Computed values

PET-MAD-S 1.6 (machine-learned potential) run on ordered W0.5Mo0.5 (space group R-3m) finished: θ_D^el = 207.1 K
PBEsol run on sodium lanthanum oxide (space group R-3m) finished: wavenumber of the lowest-lying optical phonon at the Brillouin zone centre (negative if imaginary) = 102.2 cm-1
PBEsol run on Be4 Ga1 Re1 (space group F-43m), +2% [111] uniaxial strain finished: DOS within ~0.2 eV of E_F = 0.519 states/eV per atom, uniaxial stress (+ tensile, − compressive) = 1.799 GPa
SCAN run on A7 antimony, -2% (0001) biaxial strain (remark: doubtful) finished: DOS within ~0.2 eV of E_F = 0.163 states/eV per atom
SevenNet-l3i5 (machine-learned potential) run on GaAlAs2 (space group Pmn21) finished: average volume per atom = 23.8 Å³/atom
r2SCAN run on Au2 Cd3 Ni3 (space group Pmmm), +1.6% (001) biaxial strain finished: elastic strain energy = 3.475 meV per atom, avg. in-plane stress (+ = tension) = 2.162 GPa
PBE run on ordered In0.25Ga0.75N (space group Pm), -1% [010] uniaxial strain finished: directionally averaged hole effective mass (harmonic mean) = 0.298 m_e, elastic strain energy = 0.957 meV per atom, uniaxial stress (+ tensile, − compressive) = -2.341 GPa
PBEsol run on AgCrS2 (space group R3m), -4.5% biaxial strain in the (0001) plane finished: average volume per atom = 16.5 Å³/atom; vs measured: unstrained AgCrS2 (R3m): volume 17.93 Å³/atom (4 K, diffraction)
PBEsol run on titanium monoboride (space group Pnma) finished: distance from boron to the furthest atom in its first coordination sphere = 1.805 angstrom
GFN1-xTB (tight binding) run on W2Mo2SSe7 (space group P3m1) (remark: doubtful: it relaxed to a cell whose proportions differ from the given one's by over 8%) finished: average volume per atom = 19.0 Å³/atom
MACE-MPA-0 (machine-learned potential) run on CuPt-ordered InP0.5As0.5, +1% (0001) biaxial strain finished: wavenumber of the lowest-lying optical phonon at the Brillouin zone centre (negative if imaginary) = 52.94 cm-1
PBE+rVV10L run on Ga2 Pb1 (space group Fd-3m) (remark: doubtful: it includes the strain energy of another functional's geometry) finished: ΔE_f = 0.02 eV/atom
r2SCAN run on HfSi5N8 (space group R-3m) finished: effective mass of electrons = 0.47 m_e
MACE-MPA-0 (machine-learned potential) run on rhodium triantimonide (space group Im-3), +2.4% (001) biaxial strain finished: average volume per atom = 26.6 Å³/atom; vs measured: unstrained RhSb3 (Im-3): volume 24.59 Å³/atom (diffraction)
PBEsol run on Co1 Pd4 Pt1 Si3 (space group Pm), sheared by +4.5% between the [001] and [010] axes finished: net spin moment = 0.08 μB per atom
PBE+D3(BJ) run on WMoS4 (space group P-6m2), +1.5% biaxial strain in the (0001) plane finished: cell length a = 3.198 angstrom, c-axis lattice parameter = 12.04 angstrom, density = 6.352 g/cm^3, mean nearest-neighbour (NN) spacing = 2.413 angstrom, shortest Mo–neighbor distance in the first coordination shell = 2.410 angstrom, distance from molybdenum to the furthest atom in its first coordination sphere = 2.410 angstrom
WC run on As1 O3 Pb1 (space group Fm-3m) finished: calculated bandgap = 0.44 eV
PBEsol run on MgZn3O4 (space group Cc), -3% biaxial strain in the (001) plane, other dimensions held finished: directionally averaged hole effective mass (harmonic mean) = 0.691 m_e, elastic strain energy = 21.76 meV per atom, avg. in-plane stress (+ = tension) = -10.01 GPa
PBE run on Co1 Ge4 Ni2 Ru1 (space group Pm), -1.2% [010] uniaxial strain finished: calculated bandgap = 0.00 eV
PBEsol run on Co3PtSi4 (space group R3) finished: average volume per atom = 11.5 Å³/atom
MACE-MPA-0 (machine-learned potential) run on wurtzite gallium nitride finished: single-crystal elastic constant C44 = 83.61 GPa, VRH Poisson's ratio = 0.230, theoretical Vickers hardness (H_v, empirical model) = 15.41 GPa, speed of sound (longitudinal, polycrystalline) = 6.994 km s⁻¹, S-wave velocity of the polycrystalline material = 4.139 km s⁻¹, θ_D^el = 601.7 K; vs measured: C44 105 GPa (wurtzite), Poisson's ratio 0.183 (298 K), Vickers hardness 15.1 GPa, longitudinal speed of sound 8 km/s (wurtzite), transverse speed of sound 4.44 km/s (from the single-crystal elastic constants), Debye temperature 600 K (wurtzite)
MACE-MPA-0 (machine-learned potential) run on ScNbC2 (space group R-3m), -0.5% biaxial strain in the (0001) plane finished: elastic strain energy = 0.783 meV per atom, avg. in-plane stress (+ = tension) = -2.110 GPa
PBE run on trigonal K1.5Na0.5CrO4, -1% [0001] uniaxial strain finished: mean transverse normal strain = 0.196 %
PBEsol run on Ir1 Pd1 (space group P-3m1) finished: DOS within ~0.2 eV of E_F = 1.560 states/eV per atom